{"formula": "ZnZr2Si", "sg": "Amm2, No. 38", "xc": "DFT (PBEsol)", "volume per atom [Å³/atom]": 17.9}
{"formula": "Ti3VCo4", "sg": "P4/mmm", "xc": "DFT (PBEsol)", "polycrystalline shear wave velocity [km s⁻¹]": 2.959, "θD from elastic constants [K]": 427.2}
{"formula": "Co2FeHf3", "sg": "P-3m1, No. 164", "case": "neutral Co on the Hf site (next to 4 Co and 4 Fe), 36-atom cell, from the pure elements", "xc": "r2SCAN meta-GGA", "E_f [eV]": 1.59}
{"formula": "Cu2NiSr", "sg": "R3m, No. 160", "case": "neutral Cu vacancy (site 2 of 2), 32-atom cell", "xc": "DFT (PBEsol)", "D(E) averaged from about 0.4 eV below to about 0.4 eV above EF [states/eV per atom]": 0.536}
{"formula": "In4Pd5Zr (101) surface", "sg": "P4/mmm, No. 123", "case": "9.8 Å film", "xc": "r2SCAN meta-GGA", "surface energy [J/m²]": 1.34}
{"formula": "LaPtAs", "sg": "P63/mmc", "case": "neutral La vacancy, 24-atom cell", "xc": "DFT (PBEsol)", "D(E) averaged from about 0.4 eV below to about 0.4 eV above EF [states/eV per atom]": 0.459}
{"formula": "Cd5S2SeTe2", "sg": "Cm", "case": "(010) surface, 8.7 Å film", "xc": "DFT-LDA", "ionization potential (IP) [eV]": 5.71}
{"formula": "NbZr2CN2 (10-10) surface", "sg": "P-3m1, No. 164", "case": "11.1 Å film", "xc": "r2SCAN meta-GGA", "workfunction [eV]": 3.36}
{"formula": "Zr3Ni4BiAsSb2", "sg": "I222", "xc": "r2SCAN meta-GGA", "hole effective mass (harmonic mean over directions) [mₑ]": 0.505, "excess enthalpy over a mechanical mixture of I-42m Zr3Ni4Bi2Sb2 and I-42m Zr3Ni4As2Sb2 [meV/atom]": 10.86}
{"formula": "Ba3Au2Zn2P4", "sg": "P-3m1", "case": "neutral P-on-Au antisite, 33-atom cell", "xc": "r2SCAN meta-GGA", "mean radial displacement of the defect's first coordination shell (positive outward) [Å]": 0.092, "largest host-atom relaxation distance [Å]": 0.098}
{"formula": "Bi2PtSr6", "sg": "P-62m, No. 189", "xc": "r2SCAN meta-GGA", "D(E) averaged from about 0.4 eV below to about 0.4 eV above EF [states/eV per atom]": 0.557}
{"formula": "ZnNaKSe2", "case": "(001) slab, about 8 Å thick (on the ordered crystal's own axes)", "xc": "rMS-RPBEl", "conduction band minimum below the vacuum level [eV]": 2.06}
{"formula": "NiTeS2 (11-20) surface", "sg": "R-3m, No. 166", "case": "6.8 Å film", "xc": "MACE-MPA-0 (machine-learned potential)", "surface energy [J/m²]": 0.35}
{"formula": "CoPt", "sg": "P-3m1", "case": "(10-10) surface, 4.6 Å film", "xc": "DFT (PBEsol)", "computed band gap [eV]": 0.00, "experiment": "bulk CoPt (P4/mmm): band gap 0 eV (metallic, no gap)"}
{"formula": "Pt9Hf2Sc", "sg": "P4/mmm, No. 123", "case": "W-on-Hf substitution, 1 in 8", "xc": "r2SCAN meta-GGA", "unit-cell parameter a [Å]": 3.996, "length of lattice vector c [Å]": 11.96, "average distance from the impurity site to the 12 nearest atoms [Å]": 2.773, "ΔV_atom/V_atom [%]": -0.321}
{"formula": "Mn3Ge", "sg": "R-3m, No. 166", "xc": "r2SCAN meta-GGA", "bulk modulus B0 [GPa]": 119, "experiment": "Mn3Ge (hexagonal, P63/mmc): bulk modulus 66 GPa (resonant ultrasound spectroscopy)"}
{"formula": "B5As3Sb2 (100) surface", "sg": "C2, No. 5", "case": "15.7 Å film", "xc": "HISS", "computed band gap [eV]": 0.95}
{"formula": "HfLi2Na2O4 (001) surface", "sg": "C2/m, No. 12", "case": "6.1 Å film", "xc": "HSE06 hybrid DFT", "computed band gap [eV]": 4.16}
{"formula": "Al3CuIr2Ru2 (11-20) surface", "sg": "R-3m, No. 166", "case": "8.4 Å film", "xc": "DFT (PBEsol)", "D(E) averaged from about 0.2 eV below to about 0.2 eV above EF [states/eV per atom]": 0.913}
{"formula": "TiCl3", "sg": "C2/c", "case": "sheet, 1 layer", "xc": "r2SCAN meta-GGA", "ionization potential (IP) [eV]": 5.68}
{"formula": "Pd2Ca2Ge (010) surface", "sg": "C2/c, No. 15", "case": "11.2 Å film", "xc": "HSE06 hybrid DFT", "computed band gap [eV]": 0.00}
{"formula": "NiSc2As (010) surface", "sg": "Amm2, No. 38", "case": "9.1 Å film", "xc": "r2SCAN meta-GGA", "surface energy [J/m²]": 1.74}
{"formula": "FeSi2 (101) surface", "sg": "P4/mmm, No. 123", "case": "4.8 Å film", "xc": "r2SCAN meta-GGA", "mean nearest-neighbor separation [Å]": 2.289, "extent of the slab's atomic coordinates along the surface normal [Å]": 2.546, "smallest interatomic separation [Å]": 2.288}
{"formula": "ZnHgMg2Te4", "sg": "P-4m2, No. 115", "case": "Cd-on-Zn substitution, 1 in 4", "xc": "DSH", "computed largest eigenvalue gap in the neighborhood of the Fermi level [eV]": 2.201, "computed occupied-unoccupied gap [eV]": 2.201}
{"formula": "Sn2AgRh2", "case": "(100) slab, about 11 Å thick (on the ordered crystal's own axes), with Co for the outermost Rh", "xc": "HSE06 hybrid DFT", "remark": "doubtful", "workfunction [eV]": 4.55}
{"formula": "cubic SnNb3", "case": "Zn-on-Sn substitution, 1 in 8", "xc": "OFR2", "remark": "doubtful: the average over energy may be far from the value at the Fermi level itself, and can even change the other way", "D(E) averaged from about 0.4 eV below to about 0.4 eV above EF [states/eV per atom]": 1.196}
{"formula": "Rh3Sn4", "case": "(100) film, about 12 Å thick, with Ni for the outermost Rh", "xc": "HISS", "workfunction [eV]": 4.15}
{"formula": "Ga5AlN4P2", "sg": "P3", "case": "S substituting for N (next to 1 Al and 3 Ga), 1 in 12", "xc": "r2SCAN meta-GGA", "computed largest eigenvalue gap in the neighborhood of the Fermi level [eV]": 0.871, "computed occupied-unoccupied gap [eV]": 0.000}
{"formula": "Ir4Ta2ScYSbP3", "sg": "Pm, No. 6", "xc": "DFT (PBEsol)", "excess enthalpy over a mechanical mixture of Pm YScTa2Ir4Sb4 and Pm YScTa2Ir4P4 [meV/atom]": 21.21}
{"formula": "Hf3SiN", "sg": "Cmcm", "case": "(110) surface, 12.9 Å film", "xc": "PET-MAD-S 1.6 (machine-learned potential)", "surface energy [J/m²]": 2.38}
{"formula": "antarcticite (CaH12O6Cl2)", "case": "neutral H self-interstitial, 42-atom cell, from the pure elements", "xc": "HSE06 hybrid DFT", "remark": "doubtful: it includes the strain energy of another functional's geometry", "E_f [eV]": 4.19}
{"formula": "BaAlGaO4", "sg": "P63", "xc": "LAK", "remark": "doubtful: it includes the strain energy of another functional's geometry", "excess enthalpy over a mechanical mixture of P6322 BaAl2O4 and P6322 BaGa2O4 [meV/atom]": 2.421}